{"compound": "CsAgF3", "space_group": "I4/mcm", "system": "-1.2% biaxial strain in the (100) plane", "method": "GGA-PBE", "volume [Å³ per atom]": 19, "measured": "unstrained CsAgF3 (I4/mcm): volume 17.94 Å³/atom (diffraction)"}
{"compound": "Cd2HfZrO6", "space_group": "P4/mmm, #123", "method": "GGA-PBE", "lowest optical-branch frequency at the BZ center (negative for an imaginary mode) [cm-1]": -225.2}
{"compound": "Cd2STe", "space_group": "R3m", "method": "GGA-PBE", "remark": "doubtful", "c44 [GPa]": 11.80, "Hill-averaged Poisson ratio": 0.348, "isotropic aggregate V_P [km/s]": 3.415, "speed of sound (shear waves, polycrystal) [km/s]": 1.649, "Debye temperature derived from elastic moduli [K]": 174.8}
{"compound": "In8SeSTe6", "space_group": "Cmm2, #35", "system": "+1% uniaxial strain along [001]", "method": "GGA-PBE", "longest Te–X distance (X = first-shell neighbor) [Å]": 2.865, "strain averaged over the two transverse directions [%]": -0.209}
{"compound": "SrTiO3", "space_group": "Amm2, #38", "system": "at 1.5 GPa", "method": "GGA-PBE", "theoretical electronic band gap [eV]": 1.9, "measured": "SrTiO3 (cubic perovskite, Pm-3m) at ambient pressure: band gap 3.3 eV (indirect, approximate)"}
{"compound": "In2Ga5As7", "space_group": "R3m, #160", "system": "+2% biaxial strain in the (0001) plane, other dimensions held", "method": "GGA-PBE", "average nearest-neighbor distance [Å]": 2.533, "minimum first-shell distance around Ga [Å]": 2.499, "longest Ga–X distance (X = first-shell neighbor) [Å]": 2.571}
{"compound": "LiCo3Fe3Ge4", "space_group": "R3m, #160", "method": "GGA-PBE", "unit cell dimension a [Å]": 5.012, "c [Å]": 19.12, "mass per unit volume [g/cm^3]": 7.688, "average nearest-neighbor distance [Å]": 2.421, "minimum first-shell distance around Ge [Å]": 2.396, "longest Ge–X distance (X = first-shell neighbor) [Å]": 2.562}
{"compound": "ordered Mg0.5Cd0.5Te", "space_group": "P3m1, #156", "system": "+1.5% biaxial strain in the (0001) plane", "method": "PET-MAD-S 1.6 (machine-learned potential)", "volume [Å³ per atom]": 35}
{"compound": "Ag2In2Bi", "space_group": "Cm", "method": "r²SCAN", "remark": "doubtful: it includes the strain energy of another functional's geometry", "formation energy from the elements [eV atom⁻¹]": 0.1}
{"compound": "rock salt CdS", "space_group": "Fm-3m, #225", "method": "GGA-PBEsol", "remark": "doubtful: the gap is so narrow that the bands may be crossed or inverted", "theoretical direct band gap [eV]": 1.770, "measured": "CdS (hexagonal, P63mc): band gap 2.42 eV"}
{"compound": "HgO", "space_group": "P3_221, #154", "method": "PBE+D3(BJ)", "electron band mass [m_e]": 1.87}
{"compound": "In2GaAlO6", "space_group": "P-6m2, #187", "system": "+1% biaxial strain in the (0001) plane, other dimensions held", "method": "MACE-MPA-0 (machine-learned potential)", "E_strained − E_unstrained [meV atom⁻¹]": 2.758, "average of the two in-plane principal stresses (tension taken as positive) [GPa]": 3.717}
{"compound": "In7AlP3Sb5", "space_group": "P3m1", "system": "+2.4% biaxial strain in the (0001) plane", "method": "GGA-PBEsol", "unit cell dimension a [Å]": 4.486, "c [Å]": 28.54, "mass per unit volume [g/cm^3]": 5.117, "average nearest-neighbor distance [Å]": 2.662, "minimum first-shell distance around Sb [Å]": 2.777, "longest Sb–X distance (X = first-shell neighbor) [Å]": 2.833}
{"compound": "ordered Ge0.75Si0.25", "space_group": "P3m1, #156", "method": "LDA", "volume [Å³ per atom]": 22}
{"compound": "ordered In0.5Ga0.5Sb", "space_group": "P3m1, #156", "system": "+2% biaxial strain in the (0001) plane", "method": "GGA-PBEsol", "unit cell dimension a [Å]": 4.531, "c [Å]": 7.262, "mass per unit volume [g/cm^3]": 5.504, "average nearest-neighbor distance [Å]": 2.714, "minimum first-shell distance around In [Å]": 2.796, "longest In–X distance (X = first-shell neighbor) [Å]": 2.821}
{"compound": "CoAg2Al2", "space_group": "R-3m", "system": "spins alternating (11-20) planes", "method": "WC", "magnetic moment per atom [μ_B/atom]": 0.0}
{"compound": "TlGaSb2", "space_group": "P-4m2", "method": "revPBE", "volume [Å³ per atom]": 35}
{"compound": "Rb4CuBiBr3", "space_group": "P-6m2", "method": "PET-OMat-S (machine-learned potential)", "volume [Å³ per atom]": 49}
{"compound": "Bi2Sc2Se3Te3", "space_group": "Cm", "method": "PBE+D3(BJ)", "average first-shell bond length around the Sc site [Å]": 2.846}
{"compound": "ordered Sn0.2Si0.8C", "space_group": "P3m1, #156", "system": "+0.8% biaxial strain in the (0001) plane", "method": "GGA-PBEsol", "strain perpendicular to the (0001) plane [%]": -0.194}
{"compound": "TaMoO4", "space_group": "Pm, #6", "method": "rev-vdW-DF2", "theoretical electronic band gap [eV]": 0.0}
{"compound": "Ga3Al3As2PSb3", "space_group": "P31c", "method": "GGA-PBE", "volume [Å³ per atom]": 26}
{"compound": "Ta6WSi7", "space_group": "C2/m", "method": "r²SCAN", "formation energy from the elements [eV atom⁻¹]": -0.1}
{"compound": "MoSe2", "system": "free-standing 2D crystal", "method": "RPBE", "E_vac − E_CBM [eV]": 4.0}
{"compound": "ordered Ta1.5Nb0.5O5", "space_group": "Amm2, #38", "system": "+1.5% uniaxial strain along [100], other dimensions held", "method": "r2SCAN+SOC", "theoretical direct band gap [eV]": 3.132}
{"compound": "tetragonal rutile SnO2", "system": "+1% biaxial strain in the (001) plane", "method": "LDA", "strain perpendicular to the (001) plane [%]": -0.694}
{"compound": "Zn3S2Se", "space_group": "Cm", "system": "Cm order", "method": "PET-OMAD-S (machine-learned potential)", "formation energy from the elements [eV atom⁻¹]": -0.8}
{"compound": "Cd4S2SeTe", "space_group": "Cm, #8", "system": "-2% biaxial strain in the (001) plane", "method": "r²SCAN", "remark": "doubtful", "hole conductivity effective mass (directional harmonic mean) [m_e]": 0.333}
{"compound": "ZrWSe4", "space_group": "P2/m, #10", "method": "rev-vdW-DF2", "mass per unit volume [g/cm^3]": 7.387, "average nearest-neighbor distance [Å]": 2.598, "unit cell dimension a [Å]": 6.095, "lattice parameter b [Å]": 3.518, "c [Å]": 6.196, "angle β between the conventional lattice vectors a and c [deg]": 90.01}
{"compound": "CdP2O6", "space_group": "C2/c, #15", "method": "GGA-PBEsol", "volume [Å³ per atom]": 13, "measured": "CdP2O6 (Pbca): volume 12.86 Å³/atom (diffraction)"}
{"compound": "Fe3Ni5", "space_group": "Pmm2, #25", "method": "MEAM (force field)", "volume [Å³ per atom]": 11}
{"compound": "ordered Sn0.5Si2.5C", "space_group": "Cm, #8", "system": "+3% biaxial strain in the (001) plane", "method": "GGA-PBE", "volume [Å³ per atom]": 17}